B19 MoPt, under biaxial strain of -0.8% in the (010) plane
functional: SevenNet-l3i5 (machine-learned potential)
cell volume per atom: 15 A^3/atom

tetragonal Cs2SeI4 (space group I4/mmm), under biaxial strain of -1.2% in the (001) plane
functional: CHGNet 0.3.0+D3(BJ) (machine-learned potential)
cell volume per atom: 49 A^3/atom

tetragonal Ti4Pt4In2BiSb (space group I-4)
functional: r2SCAN+SOC
cell volume per atom: 20 A^3/atom

tetragonal SrScAg5 intermetallic (space group I-4m2)
functional: r2SCAN+D3(BJ)-ATM
cell volume per atom: 21 A^3/atom

hexagonal In3P2As (space group P63mc)
functional: DFT-PBEsol
cell volume per atom: 26 A^3/atom

orthorhombic Ta2NbAsP2 (space group Amm2)
functional: DFT-HSE06
cell volume per atom: 16 A^3/atom

BaMgSi3 (space group I-4m2)
functional: DFT-PBEsol
cell volume per atom: 22 A^3/atom

PtMn (space group P4/mmm)
functional: DFT-r2SCAN
cell volume per atom: 15 A^3/atom
measured: volume 14.66 Å³/atom (diffraction)

MgCdHf2O6 (space group Amm2)
functional: BEEF-vdW
cell volume per atom: 12 A^3/atom

CdZn2O3 (space group P63mc)
functional: PET-MAD-S 1.6 (machine-learned potential)
cell volume per atom: 13 A^3/atom

monoclinic vanadium niobium germanide VNbGe4 (space group C2/m)
functional: r2SCAN+SOC
cell volume per atom: 15 A^3/atom

trigonal MgZn5S3Se3 (space group P3m1)
functional: DFT (LDA)
cell volume per atom: 21 A^3/atom